Simulation summary

At the r2SCAN+D3(BJ) level, Sb3B5N8 [P3m1, No. 156] shows a density of states within about 0.4 eV of the Fermi level of 0.082 states/eV per atom. According to PBE, MnSe [R-3m, No. 166] has a highest zone-centre vibration of the computed cell of 169.0 cm⁻¹. At the MACE-MPA-0 (machine-learned potential) level, ScBN2 [P3m1, No. 156] shows a formation energy of -0.81 eV per atom. At the SCAN level, GaAl3PAs3 [Cm] (-0.8% uniaxial strain along [010]) (remark: doubtful) shows a mean electron effective mass of 0.28 electron masses. At the HSE06 level, Na6PBi [R-3m, No. 166] (biaxially strained by +1.2% in the (0001) plane) shows a computed smallest direct gap of 0.458 eV. According to PBEsol, ordered Si0.5Ge0.5 [P-6m2, No. 187] has a lattice constant a of 3.913 Å, a lattice constant c of 12.84 Å, a density of 3.927 g/cm³, a mean distance to the nearest neighbour of 2.393 Å and a shortest distance from Si to another atom of 2.378 Å. According to PBE, Y3TlZnP4 [P-43m] (-0.8% biaxial strain in the (001) plane) has a computed band gap of 1.02 eV. According to PBE+D3(BJ), a sheet of SnBiSbSe4 has a computed smallest direct gap of 0.814 eV. According to r2SCAN, WGeSi [Cmmm, No. 65] (biaxially strained by -2.4% in the (001) plane) has a computed band gap of 0.00 eV. At the PW91 level, InAlP2 [Cm] shows a computed band gap of 1.60 eV. In the lab, Al0.5In0.5P (alloy, F-43m) shows a smallest direct gap of 2.61 eV (film, 6e+17 carriers per cm³, p-type cladding layer in laser structure, photoreflectance). At the r2SCAN level, cubic perovskite PbSnO3 [Pm-3m] shows a computed smallest direct gap of 3.300 eV. Measurements on PbSnO3 (Fd-3m) find a band gap of 2.8 eV (powder, UV-vis diffuse reflectance). At the optB88-vdW level, Hf3SSe5 [R3] shows a hole mass (harmonic mean over directions) of 0.340 m_e. According to PET-MAD-S 1.6 (machine-learned potential), Cd4Mg3SeTe6 [R3m] has an elastic constant C44 of 10.49 GPa. According to PBEsol, GaSc2Y3N6 [Cm, No. 8] has a formation energy of -1.58 eV per atom. According to LDA, Ge4SSe3 [Pm] (-1% biaxial strain in the (001) plane) has a computed smallest direct gap of 0.770 eV. At the r2SCAN level, Nb2MoCN2 [P3m1, No. 156] shows a volume of 10.7 Å³ per atom. According to LDA, Pb2Si2CGe3 [Cmm2] (remark: doubtful: the result may have an error that comes from the set-up or the analysis) has a mean distance from the Pb site to its first shell of neighbours of 2.460 Å. At the r2SCAN level, C54 TiSi2 [Fddd] shows a density of states within about 0.2 eV of the Fermi level of 0.328 states/eV per atom. According to PBEsol, AlF3 [Pm-3m] (remark: doubtful) has a hole mass (harmonic mean over directions) of 2.231 m_e. At the PBEsol level, LaIr2 [Fd-3m] (+1.2% uniaxial strain along [110]) (remark: doubtful) shows a density of states within about 0.2 eV of the Fermi level of 0.545 states/eV per atom. According to PBE, A15 IrTi3 (biaxially strained by -1% in the (111) plane) has a volume of 15.7 Å³ per atom. As measured, unstrained IrTi3 (Pm-3n) has a volume of 15.71 Å³/atom (diffraction). At the PBE+rVV10L level, P2Se5 [Fdd2, No. 43] shows a mean electron effective mass of 0.51 electron masses. At the PW91 level, HfAl2SrO6 [Imm2, No. 44] (remark: doubtful: it includes the strain energy of another functional's geometry) shows a formation energy of -3.18 eV per atom. According to rSCAN, Nb5C2N3 [R-3m, No. 166] (under 8 GPa) has a density of states within about 0.2 eV of the Fermi level of 0.406 states/eV per atom.